First-principles data

LiF [Fm-3m] by HSE06+D3 → volume per atom 7.6 Å3/atom; vs measured: volume = 8.17 Å³/atom (diffraction)
iron orthosilicate olivine by PBE+U → volume per atom 11.5 Å3/atom; vs measured: volume = 10.96 Å³/atom (296 K, diffraction)
Pd2Al [Pnma] by HSE06 → volume per atom 14.3 Å3/atom
Ba3Tb2P4S16 [Pbcn] by r2SCAN → volume per atom 25.4 Å3/atom; vs measured: volume = 24.74 Å³/atom (293 K, diffraction)
AlB2-type titanium diboride by vdW-DF3-opt2 → volume per atom 8.5 Å3/atom; vs measured: volume = 8.59 Å³/atom (diffraction)
Na2MnGe2Se6 [I4/mcm] by rVV10 → volume per atom 26.7 Å3/atom; vs measured: volume = 26.19 Å³/atom (153 K, diffraction)
rock-salt titanium carbide [Fm-3m] by LDA → volume per atom 9.7 Å3/atom; vs measured: volume = 10.13 Å³/atom (diffraction)
CsCl-type ammonium chloride [P-43m] by r²SCAN0 → volume per atom 9.4 Å3/atom
lanthanum calcium oxyborate (Ca4LaO(BO3)3) [Cm] by r2SCAN → volume per atom 12.9 Å3/atom; vs measured: volume = 13.01 Å³/atom (diffraction)
KSb [P2_1/c] by PBEsol → volume per atom 37.3 Å3/atom; vs measured: volume = 37.95 Å³/atom (diffraction)
RbCuZrS3 [Cmcm] by BLYP → volume per atom 24.7 Å3/atom
orthorhombic dinickel silicide by AM05 → volume per atom 10.6 Å3/atom; vs measured: volume = 10.92 Å³/atom (diffraction)
3C-silicon carbide by revPBE → volume per atom 10.6 Å3/atom; vs measured: volume = 10.35 Å³/atom (diffraction)
Ba5(BO3)3F [Pnma] by optB86b-vdW → volume per atom 16.0 Å3/atom; vs measured: volume = 16.12 Å³/atom (293 K, diffraction)
dibismuth trimolybdenum dodecaoxide (Bi2Mo3O12) [P2_1/c] by r²SCAN+D3 (remark: D3 may have made this false) → volume per atom 13.9 Å3/atom; vs measured: volume = 13.99 Å³/atom (diffraction)
rock-salt lanthanum monosulfide [Fm-3m] by LDA → volume per atom 24.0 Å3/atom; vs measured: volume = 25.08 Å³/atom (diffraction)
spinel MnV2O4 by AM05 → volume per atom 10.4 Å3/atom; vs measured: volume = 11.04 Å³/atom (diffraction)
AuCu3-type YbIn3 by MS2 → volume per atom 23.7 Å3/atom; vs measured: volume = 24.51 Å³/atom (diffraction)
indium antimonide-I by PET-OMat (a learned potential that was trained on PBE), at its own relaxed structure and not DFT's → volume per atom 36.5 Å3/atom; vs measured: volume = 34.12 Å³/atom (diffraction)
CsCl-type TmAu [Pm-3m] by vdW-DF2 → volume per atom 24.2 Å3/atom; vs measured: volume = 21.80 Å³/atom (diffraction)
BaTm2CuO5 [Pnma] by r²SCAN+rVV10 → volume per atom 13.0 Å3/atom; vs measured: volume = 13.28 Å³/atom (diffraction)
Fe2(SeO3)3 [P63/m] by r²SCAN+rVV10 → volume per atom 13.8 Å3/atom; vs measured: volume = 14.04 Å³/atom (293 K, diffraction)
hexagonal Ce3Al by rVV10 → volume per atom 26.7 Å3/atom; vs measured: volume = 29.27 Å³/atom (diffraction)
D88 Zr5Si3 by RPBE → volume per atom 19.7 Å3/atom; vs measured: volume = 18.71 Å³/atom (diffraction)